DFT results

With GGA-PBE, we obtain for MgTeO3 (P63mc) a formation energy per atom of -1.7 eV atom⁻¹.
Calculations on LiGaTe2 (P-42c) with r2SCAN+rVV10 yield a density ρ of 4.72 g/cm^3, an E_hull (compound itself excluded from the hull) of 15 meV/atom and a cohesive energy E_c of 3.12 eV atom⁻¹.
Calculations on RbVO3 (Pbcm) with r²SCAN yield a density ρ of 3.56 g/cm^3, an E_hull (compound itself excluded from the hull) of -20 meV/atom and a cohesive energy E_c of 5.33 eV atom⁻¹.
With r2SCAN+U, we obtain for Mg2MnO4 (P4122) a G of 80 GPa and a modulus of elasticity in tension of 207 GPa.
Calculations on Gd2MgSe4 (I-42d) with r²SCAN yield a density ρ of 5.48 g/cm^3, an E_hull (compound itself excluded from the hull) of 47 meV/atom and a cohesive energy E_c of 4.74 eV atom⁻¹.
Calculations on delafossite CuGaO2 with r²SCAN yield a theoretical minimum direct band gap of 2.20 eV. Experimentally, CuGaO2 (Pna21) has a band gap of 1.47 eV (powder, diffuse reflectance absorption edge).
Calculations on K2NiAs2 (Cmcm) (spin polarisation off) with r²SCAN yield a density ρ of 3.47 g/cm^3, a cohesive energy E_c of 2.79 eV atom⁻¹ and a total DOS at the Fermi energy of 0.62 per eV per atom.
Calculations on KNb(AsO4)2 (R-3) with r2SCAN+rVV10 yield a cell volume per atom of 14 Å3/atom.